Computed values

[r2SCAN+rVV10] Pd₂NiP₄S₂ in P2₁/c: density = 5.00 g/cm3, E_compound − E_competing phases = 23 meV atom⁻¹, atomisation energy per atom = 4.26 eV atom⁻¹
[r2SCAN+rVV10] CuAu-I-type Ga₂SbAs: density = 5.49 g/cm3, E_compound − E_competing phases = 35 meV atom⁻¹, atomisation energy per atom = 3.27 eV atom⁻¹
[r2SCAN+rVV10] Bi₂PtSr₄ in I4̄2d: shear elastic modulus = 17 GPa, modulus of elasticity = 43 GPa
[time-dependent r2SCAN] RhIr4 in Immm: main peak position of the TDDFT energy-loss function = 34.0 eV
[DD-RSH-CAM with spin-orbit coupling] Hf2O3Se in P21: computed energy gap = 4.23 eV
[phonons at Γ and the response to a field (r2SCAN+rVV10)] BiInTe in Pnma, temperature: 600, bands: hse06, carriers: electrons, doping: 19: static permittivity entered in the AMSET transport calculation = 16.9, effective polar-optical-phonon (POP) energy = 16 meV
[r2SCANh] LuLiSiO₄ in Pnma: computed direct gap Eg^dir = 6.39 eV, density = 5.65 g/cm3, E_compound − E_competing phases = -2 meV atom⁻¹
[isotropic Eliashberg theory in r2SCAN] Be₅Ni₃ in Im3̄m, spin-orbit: if heavy: superconducting critical temperature Tc (isotropic Migdal–Eliashberg, r2SCAN, with any spin–orbit coupling correction) = 0.0 K
[r2SCAN+rVV10] C₁₄H₂₄ (111̄) in C2/m: specific surface energy = 0.07 J/m²
[hybrid DFT (HSE06)] GaNdSrGeO₆ in P2₁ (remark: 4f levels left out): computed direct gap Eg^dir = 4.27 eV
[DFT (r2SCAN)] AgCl in F4̄3m, no spin: average volume per atom = 26.9 Å³ per atom; vs experiment: AgCl (Fm-3m): volume 21.33 Å³/atom (diffraction)
[DFT-LDA] ZnMg₂Sc₆ in I4/mmm: net magnetic moment μ = 0.00 μB/atom
[DFT (r2SCAN)] Bi₆PbO₁₂ in P1̄: net magnetic moment μ = 0.00 μB/atom
[DFT (r2SCAN)] Ti₆HfSc₂ in P6/mmm: computed energy gap = 0.00 eV
[r2SCAN+rVV10] Sm11Ni4In9 in Cmmm: shear elastic modulus = 36 GPa, modulus of elasticity = 92 GPa
[r2SCAN+U] LuVB₂O₆ in R3̄ (remark: the magnetic order is undecided): maximum magnetic moment on an individual atom = 1.59 Bohr magnetons, magnetization = 0.23 T, FM stabilisation energy against the most favourable competing order = 0.0 meV per magnetic atom
[hybrid DFT (HSE06)] SnRaO₃ in Pm3̄m: average volume per atom = 14.5 Å³ per atom
[DFT (r2SCAN)] NaAg3Zn2Si2Se8 in P-4: density = 4.94 g/cm3, atomisation energy per atom = 3.23 eV atom⁻¹
[DD-r2SCANH] AlCoO₃ in R3c: minimum direct energy gap less the fundamental gap with the dielectric-dependent hybrid DD-r²SCANH = 0.00 eV
[DFT (r2SCAN)] L10 AlMn (101): work function = 4.66 eV
[r2SCAN with the gap of HSE06, with independent particles] BeTaBO5 in P21/c: highest principal refractive index n_max (λ → ∞) = 2.09, Wemple–DiDomenico oscillator energy = 9.0 eV
[hybrid DFT (HSE06)] Bi3NbO7 in C2221: high-frequency dielectric constant = 5.84, lowest zone-center optical phonon frequency = -165 1/cm, frequency of the highest optical mode at the Γ point (LO–TO splitting included) = 851 1/cm
[r2SCAN+U] TiV2O7 in C2/c: density = 2.40 g/cm3, E_compound − E_competing phases = 22 meV atom⁻¹
[DFT (r2SCAN)] Al₄HfC₄ in R3m: net magnetic moment μ = 0.00 μB/atom